Simulation summary

crystal & space group & system & theory & volume [Å³ per atom] & measured \\
\hline
orthorhombic Bi₄O₄I₃Cl & Amm2, No. 38 & - & r2SCAN+rVV10 & 23.5 & - \\
Ni₃Ge₀.₂₅Sn₀.₇₅ & Pm3̄m, No. 221 & random alloy & DFT (r2SCAN) & 12.2 & - \\
CaFeₓMg₁₋ₓSi₂O₆ (x = 0.5) & C2/c, No. 15 & random alloy & r2SCAN+U & 11.2 & - \\
PbₓCa₁₋ₓS (x = 0.255) & Fm3̄m, No. 225 & random alloy & r2SCAN+rVV10 & 23.8 & - \\
V3Ge0.5Ga0.5 & Pm-3n & random alloy & DFT (r2SCAN) & 13.6 & - \\
CdSe₁₋ₓSₓ (x = 0.114) & F4̄3m, No. 216 & random alloy & r2SCAN+rVV10 & 28.0 & - \\
YₓGd₁₋ₓTiO₃ (x = 0.375) & Pnma, No. 62 & random alloy & r2SCAN+U & 11.8 & - \\
monoclinic ScVTe₂O₈ & P2₁/c, No. 14 & - & r2SCAN+rVV10 & 13.6 & volume = 13.98 Å³/atom (298 K, diffraction) \\
YₓHf₁₋ₓNiAl (x = 0.476) & P6̄2m, No. 189 & random alloy & DFT (r2SCAN) & 16.6 & - \\
Si(S₁₋ₓSeₓ)₂ (x = 0.111) & Ibam, No. 72 & random alloy & r2SCAN+rVV10 & 24.8 & - \\
monoclinic InAlS₂ & C2/m, No. 12 & - & r2SCAN+rVV10 & 24.2 & - \\
MnNb2S6 & C2/m & - & r2SCAN+rVV10 & 19.5 & - \\
tetragonal SrFe₂P₂ & I4/mmm, No. 139 & - & DFT (r2SCAN) & 17.7 & - \\
δ-TaN & Fm3̄m, No. 225 & - & DFT (r2SCAN) & 10.6 & TaN (P6/mmm): volume = 11.28 Å³/atom (diffraction) \\
PbₓCd₁₋ₓTe (x = 0.857) & Fm3̄m, No. 225 & random alloy & r2SCAN+rVV10 & 33.2 & - \\
Zr2Te3 & R-3 & - & r2SCAN+rVV10 & 28.4 & - \\
monoclinic Cu₂Fe₂Ge₄O₁₃ & P2₁/m, No. 11 & - & r2SCAN+U & 12.0 & volume = 11.75 Å³/atom (170 K, diffraction) \\
LaAuGe0.25Sn0.75 & P63mc & random alloy & DFT (r2SCAN) & 25.8 & - \\
HgₓV₁₋ₓSe (x = 0.633) & F4̄3m, No. 216 & random alloy & r2SCAN+rVV10 & 27.1 & - \\
monoclinic Ga₄SnO₈ & C2/m, No. 12 & - & DFT (r2SCAN) & 11.6 & - \\
Pt(Te₁₋ₓSeₓ)₂ (x = 0.26) & P3̄m1, No. 164 & random alloy & r2SCAN+rVV10 & 24.0 & - \\
Cu₂Cd₀.₅Mn₀.₅SiSe₄ & Pmn2₁, No. 31 & random alloy & DFT (r2SCAN) & 22.0 & - \\
monoclinic Li₂Nb₄O₁₁ & C2/m, No. 12 & - & r2SCAN+rVV10 & 13.6 & - \\
orthorhombic BaAl₄S₇ & Pmn2₁, No. 31 & - & DFT (r2SCAN) & 23.0 & volume = 22.61 Å³/atom (293 K, diffraction) \\